Simulation summary

| compound | symmetry | case | experiment | method | remark | result |
|---|---|---|---|---|---|---|
| Mo3ReSe8 | Pmm2 | - | - | TPSS | doubtful: it includes the strain energy of another functional's geometry | formation energy -0.54 eV/atom |
| ZrPtS4 | P2/m | -2% equibiaxial strain in (100) | - | r²SCAN+rVV10 | - | calculated direct band gap 0.963 eV |
| CdCl2 | Pbcn | - | - | AM05 | doubtful: it includes the strain energy of another functional's geometry | structural energy difference relative to the Pnnm form 4.89 meV per atom |
| BAs | - | 2D form | - | r2SCAN | - | softest optical mode frequency at q = 0 (negative if unstable) 198.1 cm-1 |
| CuPt-ordered Ga2PAs | - | - | - | rSCAN | - | hole eff. mass (directional harmonic avg.) 0.168 m_0 |
| Sr2MgB2S6 | C2/m | - | - | PBEsol | - | avg. 1NN shell distance (S site) 1.811 Å |
| inverse perovskite LiBaF3 | - | +3% [110]/[001] shear strain | unstrained LiBaF3 (Pm-3m): band gap = 9.8 eV | PBEsol | - | calculated direct band gap 6.534 eV |
| TaSbO5 | I4mm | at a pressure of 7.5 GPa | - | PBE | - | average volume per atom 17.9 Å^3/atom |
| Mg4Bi2BrCl | P2/m | - | - | LDA | doubtful: the cells may differ in a second way, such as a distortion that only some of them made, so their differences needn't come from the stated change | calculated direct band gap 0.505 eV |
| PbGeSiN4 | I212121 | - | - | RPBE | doubtful: it includes the strain energy of another functional's geometry | formation energy 0.31 eV/atom |
| MnNiF4 | Cmmm | - | - | PBE | - | largest local magnetic moment (spin contribution) 4.472 μB |
| Cd6STe5 | P-4m2 | - | - | r2SCAN | - | hole eff. mass (directional harmonic avg.) 0.228 m_0 |
| MgZnF4 | Cmmm | +1.6% [010] uniaxial strain | - | PET-MAD-S 1.6 (machine-learned potential) | - | energy relative to the unstrained structure 1.542 meV per atom; uniaxial normal stress (compression negative) 2.716 GPa |
| Hg2CrGe2 | Imm2 | - | - | PBEsol | - | average volume per atom 21.3 Å^3/atom |
| HfTiS4 | P-4m2 | - | - | PBE | - | average volume per atom 19.5 Å^3/atom |
| NaLiAl2Se4 | C2221 | - | - | PBEsol | - | aggregate shear-wave velocity V_S 1.634 km s⁻¹; θ_D^el 186.8 K |
| Mg2PI | R3m | - | - | SevenNet-l3i5+D3(BJ) (machine-learned potential) | - | softest optical mode frequency at q = 0 (negative if unstable) 24.27 cm-1 |
| Co2Cd2N | Cmmm | - | - | PBEsol | not the ground state | formation energy 0.23 eV/atom |
| Co2Si | I4/mmm | - | Co2Si (Pnma): formation enthalpy = -115.9 kJ/mol (298 K) | PET-OMat-S (machine-learned potential) | - | formation energy -0.32 eV/atom |
| In2Ga2Al3As7 | I-4m2 | - | - | r2SCAN | - | hole eff. mass (directional harmonic avg.) 0.172 m_0 |
| Be4SeTe3 | P-4m2 | - | - | PBEsol | - | θ_D^el 352.5 K |
| InGaP2 | P3m1 | -1.6% biaxial strain in the (0001) plane | unstrained InGaP2 (alloy, F-43m): band gap = 1.9 eV (295 K) | GW (G0W0@LDA) | - | calculated direct band gap 1.176 eV |
| PbSi4C4Sn | Imm2 | - | - | MACE-MPA-0 (machine-learned potential) | - | formation energy 0.18 eV/atom |
| Al3InGaN5 | R3m | - | - | HSE03 | - | calculated direct band gap 4.309 eV |
| MoSSe | P-6m2 | -0.5% uniaxial strain along [11-20] | - | PBE+D3(BJ) | - | unit cell dimension c 12.39 Å; D_calc 6.242 g/cm3; nearest-neighbor distance averaged over all atoms 2.461 Å; smallest first-neighbour distance of sulfur 2.411 Å; distance from sulfur to the furthest atom in its first coordination sphere 2.415 Å; mean transverse normal strain 0.090 % |
| Cs2SnGeI6 | P4/m | -3% uniaxial strain along [100] | - | PET-OMAD-S (machine-learned potential) | - | average volume per atom 41.9 Å^3/atom |
| Ru7Rh2Pt5 | P3m1 | +1.6% equibiaxial strain in (10-10) | - | PBEsol | - | average volume per atom 14.3 Å^3/atom |
| PbTa3C2Ge2 | Cmm2 | - | - | PBEsol | - | DOS within ~0.2 eV of E_F 0.619 states/eV per atom |
| HfMoO5 | C2/m | -2.4% uniaxial strain along [100] | - | r2SCAN | without LO-TO splitting | ω_max(Γ) 986 cm-1 |
| GaAl3Sb4 | R3m | - | - | PET-OMat-S (machine-learned potential) | - | average volume per atom 30.2 Å^3/atom |
| WMo3C4 | Pmm2 | - | - | LDA | - | calculated band gap 0.00 eV |
| 3C-SiC | F-43m | +0.75% [110] uniaxial strain | unstrained SiC (F-43m): volume = 10.35 Å³/atom (diffraction) | PET-MAD-S 1.6+D3(BJ) (machine-learned potential) | - | average volume per atom 10.3 Å^3/atom |